formula & space group & case & theory & remark & result & experiment \\
\hline
trigonal IrCoNiAl3 & P3m1 & - & DFT-r2SCAN & - & magnetic moment 0.23 μB per atom & - \\
monoclinic ZrTiV2Co4Si4 & Pm & (001)-plane biaxial strain: +1% & DFT-r2SCAN & - & density of states within about 0.4 eV of the Fermi level 0.713 states/eV per atom; energy relative to the unstrained cell 2.807 meV/atom; mean in-plane stress, positive in tension 3.465 GPa & - \\
Ca2NF & P-3m1 & - & GLLB-SC & doubtful & hole mass (harmonic mean over directions) 1.767 m_e & - \\
orthorhombic MnCoPtNi & Pmmm & (100)-plane biaxial strain: -1.5% & DFT-PBEsol & - & lattice constant a 3.640 Å; lattice constant b 3.562 Å; lattice constant c 3.624 Å; density 12.99 g/cm³; mean distance to the nearest neighbour 2.541 Å; shortest distance from Pt to its first shell of neighbours 2.541 Å & - \\
monoclinic ZrNbGe2Si2 & C2 & - & DFT-PBE & - & volume 16.5 Å³ per atom & - \\
tetragonal Fe2Si5 & P4/mmm & - & DFT-PBE & - & lattice constant a 2.683 Å; lattice constant c 25.70 Å; density 4.524 g/cm³; mean distance to the nearest neighbour 2.358 Å; shortest distance from Fe to its first shell of neighbours 2.348 Å; longest distance from Fe to its first shell of neighbours 2.683 Å & - \\
Ta3Mo5 & Pmmm & -3% biaxial strain in the (010) plane & DFT-r2SCAN & - & volume 16.0 Å³ per atom & - \\
rhombohedral YFe3 & R-3m & -2.4% biaxial strain parallel to (0001), zero out-of-plane strain & DFT-PBE & - & density of states within about 0.4 eV of the Fermi level 1.021 states/eV per atom; spin polarisation near the Fermi level -13.16 %; largest spin moment on one atom 2.106 μB; energy relative to the unstrained cell 13.76 meV/atom; mean in-plane stress, positive in tension -6.304 GPa & unstrained YFe3 (R-3m): ordered moment = 1.77 μB (polycrystal, for Fe, 2 K, mean over Fe sites) \\
trigonal Nb2C & P-3m1 & (0001)-plane biaxial strain: -1% & MACE-MPA-0 (machine-learned potential) & - & lowest optical phonon at the zone centre (negative if imaginary) 156.4 cm⁻¹ & - \\
monoclinic TlAu3S2 & C2/m & - & DFT-PBE & doubtful & electron effective mass 0.26 electron masses & - \\
monoclinic Ag5CuSn2 & Pm & +2% strain along [010], no Poisson relaxation & PET-OMat-S (machine-learned potential) & - & energy relative to the unstrained cell 2.244 meV/atom; uniaxial stress, positive in tension 1.872 GPa & - \\
Ca2CuFeO4 & P4/mmm & +1.2% biaxial strain in the (001) plane & SevenNet-l3i5 (machine-learned potential) & - & energy relative to the unstrained cell 4.140 meV/atom; mean in-plane stress, positive in tension 4.385 GPa & - \\